[PBEsol] Ga₄CoTh (No. 63), -1.5% [001] uniaxial strain: mean atomic volume = 17.2 Å3/atom
[MS2] SnSiGe₂ (No. 156), biaxially strained by +0.75% in the (0001) plane: mean atomic volume = 25.0 Å3/atom
[PBEsol] hexagonal diamond Sn (P63/mmc), -2% biaxial strain in the (11-20) plane: mean atomic volume = 34.0 Å3/atom [observed: unstrained Sn (I41/amd): volume = 27.06 Å³/atom (298 K, diffraction)]
[PBE] Sn₂Fe₅HfGe₂ (No. 8), biaxially strained by +1% in the (100) plane: mean atomic volume = 16.5 Å3/atom